Se (#51), ε_biax = +1.5% in the (001) plane
functional: PBE+D3(BJ)
remark: doubtful: it relaxed to a cell whose proportions differ from the given one's by over 8%
volume per atom: 22 Å³ per atom
lab value: unstrained Se (P21/c): volume = 29.81 Å³/atom (299 K, diffraction)

GeSi2N4 (#74), ε_biax = +0.8% in the (001) plane
functional: DFT (PBE)
calculated E_gap: 1.9 eV

Fe2CoNi (#187)
functional: MS2
net magnetization: 1.9 μ_B/atom

ThGa2 (#141), (001)-plane biaxial strain: +1.6%, cell clamped out of plane
functional: DFT (PBEsol)
frequency of the lowest Γ-point optical mode (negative values denote imaginary frequencies): 48.88 cm-1